Simulation summary

Calculations on MoB2 (P63/mmc) (+3% biaxial strain in the (11-20) plane) with DFT (PBE) yield a volume of 10 Å³ per atom. As measured, unstrained MoB2 (P6/mmm) has a volume of 8.27 Å³/atom (diffraction). Calculations on CdHfAs₂O₈ (#119) (-2.4% biaxial strain in the (001) plane) with CHGNet 0.3.0 (machine-learned potential) yield a volume of 12 Å³ per atom. With DFT (PBE), we obtain for Ba₂SrO₃ (#164) a volume of 21 Å³ per atom. With GFN1-xTB (tight binding), we obtain for ordered In₀.₈₇₅Al₀.₁₂₅N (#6) (-1% biaxial strain in the (001) plane) a volume of 17 Å³ per atom. Calculations on ordered PtGe₀.₅Si₀.₅ (#11) (+1% biaxial strain in the (010) plane) with DFT (PBE) yield a volume of 16 Å³ per atom. Calculations on PbCdTe₂ (#166) (+1.2% uniaxial strain along [0001]) with DFT (r2SCAN) yield a volume of 31 Å³ per atom. With MACE-MPA-0 (machine-learned potential), we obtain for HfTiO4 (R-3m) (at 10 GPa) a volume of 10 Å³ per atom. Calculations on VO₂ (#87) (at 15 GPa) with SevenNet-0 (machine-learned potential) yield a volume of 11 Å³ per atom. As measured, VO2 (P21/c) at ambient pressure has a volume of 9.79 Å³/atom (diffraction). With PET-OMAD-S (machine-learned potential), we obtain for RePt9 (P-6m2) (at 12 GPa) a volume of 14 Å³ per atom. With PBE+D3(BJ), we obtain for BiSbGa₂Te₆ (#6) (-1.5% uniaxial strain along [010]) a volume of 29 Å³ per atom. Calculations on FeCoNi2B2 (Fmm2) (+2.4% uniaxial strain along [010]) with DFT (PBEsol) yield a volume of 9 Å³ per atom. With DFT-LDA, we obtain for V₃Ge (#221) a volume of 13 Å³ per atom. In experiments on V3Ge (Pm-3n), the volume is 13.48 Å³/atom (diffraction).